| Formula | Space group | Functional | Remark | Result | experiment |
|---|---|---|---|---|---|
| RbOs2O6 | Fd-3m | LAK | - | mean atomic volume 14.7 Å³/atom | volume 14.34 Å³/atom (2 K, diffraction) |
| Cr1 O6 Sc3 | R-3 | rVV10 | without LO-TO splitting | ω_max(Γ) 664 cm^-1 | - |